When the (101) face of Pb2SSe [I41/amd] (10.7 Å thick layer) is calculated with EV93, the ionisation energy is 4.10 eV. We ran HISS on As substituting for Bi in Ca2ScBiO6 [P21/c] (1 in 4) and found that its calculated max. energy gap near EF is 4.390 eV and its calculated HOMO-LUMO energy gap ΔEHL is 4.390 eV. When BaZnGa [Pnma] is calculated with PET-MAD-S 1.6 (machine-learned potential), the formation enthalpy is -0.40 eV atom⁻¹. We ran HSEsol on the (100) face of BeCd3Te4 [I-42m] (9.4 Å thick layer) and found that its calculated minimum direct band gap is 1.367 eV. We ran r²SCAN on a neutral aluminum-on-arsenic antisite (AlAs) (site 1 of 3) in Ga2Al5P4As3 [R3m] (supercell size: 42 atoms, reference: pure elements) and found that its formation energy is 3.85 eV. When Ca2Ir4NiP3 [P-4m2] is calculated with r2SCAN+SOC, the density of states within about 0.4 eV of the Fermi energy is 0.512 states/eV per atom. When the (111) surface of K2Po [Fm-3m] (4.8 Å film) is calculated with WC, the ionisation energy is 3.37 eV. When the (100) surface of imiterite (Ag2HgS2) [P21/c] (11.6 Å film) is calculated with TASK, the conduction band minimum below the vacuum level is 4.05 eV. We ran PBEsol on the (110) face of CsCl-type ThSe (20.4 Å thick layer) and found that its work function is 2.68 eV. We ran PBEsol on the (100) surface of LaCoO3 [Pnma] (10.6 Å film) (remark: doubtful) and found that its work function is 4.95 eV. When In substituting for Al in Sc2GaAlN4 [P2/m] (1 in 4) is calculated with PBEsol, the calculated max. energy gap near EF is 1.274 eV and the calculated HOMO-LUMO energy gap ΔEHL is 1.274 eV. We ran r²SCAN on the (100) face of ZrTi3N4 [I4/mmm] (4.3 Å thick layer) (remark: doubtful) and found that its density of states within about 0.2 eV of the Fermi energy is 0.503 states/eV per atom. When a neutral germanium vacancy defect (VGe) (site 3 of 5) in Zr4AlGe7 [C2] (48-atom simulation cell) is calculated with PBEsol (remark: doubtful: it relaxed to a cell whose proportions differ from the given one's by over 8%), the density of states within about 0.4 eV of the Fermi energy is 0.279 states/eV per atom. When the (100) face of Fr2HgF2Cl2 [I4/mmm] (5.0 Å thick layer) is calculated with r²SCAN, the calculated VBM–CBM gap is 3.41 eV. We ran SevenNet-0 (machine-learned potential) on a palladium-for-silver substitution (PdAg) in Sc5Co2Ag [Fmmm] (1 out of 4) and found that its energy of substitution is -1.19 eV. We ran LDA on Mo4C3 [R3m] and found that its density of states within about 0.2 eV of the Fermi energy is 0.539 states/eV per atom. We ran WC on BaCaZnNSb [P21/m] and found that its formation enthalpy is -0.93 eV atom⁻¹. We ran revTPSS on HgSbTeI [Cm] and found that its calculated minimum direct band gap is 1.258 eV. We ran WC on the (110) face of zinc-blende InP (6.2 Å thick layer) and found that its conduction band minimum below the vacuum level is 4.54 eV. In experiments on it, the electron affinity is 4.4 eV ((110) face, derived from the photoelectric threshold). When a neutral magnesium vacancy defect (VMg) (site 1 of 5) in Mg14GaSn [P4/mmm] (32-atom simulation cell) is calculated with r²SCAN, the density of states within about 0.4 eV of the Fermi energy is 0.366 states/eV per atom. When a thin film exposing the (11-20) face of NiCuAl3 (about 8 Å thick, with cobalt in place of the outermost aluminum) is calculated with HSE06 (remark: doubtful: the result may owe much to the strain of another method's geometry), the density of states within about 0.2 eV of the Fermi energy is 0.243 states/eV per atom, the spin polarization near the Fermi level is 7.63 % and the maximum site-projected spin moment is 1.860 μ_B. We ran HSE06 on HfTiNi4 [F-43m] and found that its density of states within about 0.4 eV of the Fermi energy is 0.615 states/eV per atom. We ran HSE06 on Mg substituting for Ag (4-fold site) in Ag6GeSO8 [I41/amd] (1 in 12) (remark: doubtful) and found that its calculated max. energy gap near EF is 0.677 eV. When La6RhCo [R-3] is calculated with r²SCAN, the density of states within about 0.2 eV of the Fermi energy is 1.025 states/eV per atom.